Computed values

Within DFT-HSE06, Zr₃MoN₅ in No. 11 is found to have a calculated Eg^dir of 0.79 eV and a crystal density of 6.98 g/cc.
Within r2SCAN+U, Mn7SiO16 in Cmmm is found to have an energy gain ΔE of the spin-spiral (SS) state vs. the lowest collinear state of 1.5 meV per magnetic atom, a spin-spiral twist rate q of 241 ° per nm, a spin-spiral period of 15 Å and an angular deviation δθ from collinearity for the nearest twisted spin pair in the magnetic spiral of 69 deg.
Li2RuTaO6 in Pc was studied in DFT-r2SCAN, where its magnetic moment per atom equals 0.00 μ_B/atom.
Within DFT-r2SCAN, ScFeAsTe in No. 156 is found to have a formation energy per atom of -0.75 eV/atom.
Y₂ScZrO₅N in No. 4 was studied in DFT-r2SCAN, where its shear modulus equals 79 GPa and its Young's modulus (Y) equals 207 GPa.
BaP₂ in No. 11 was studied in DFT-r2SCAN, where its V/N equals 30.3 Å³/atom.
InNbO₃ in No. 2 was studied in DFT-r2SCAN, where its crystal density equals 5.93 g/cc, its energy relative to the most stable decomposition products equals 51 meV atom⁻¹, its energy of cohesion equals 5.77 eV/atom and its DOS at the Fermi level equals 0.10 per eV per atom.
the SnSe₂ (211) surface in No. 205 was studied in r2SCAN+rVV10, where its work function Φ equals 4.82 eV. Experiment gives SnSe2 (1T (CdI2-type), P-3m1) a work function of 5.35 eV (film, (001) face, UPS).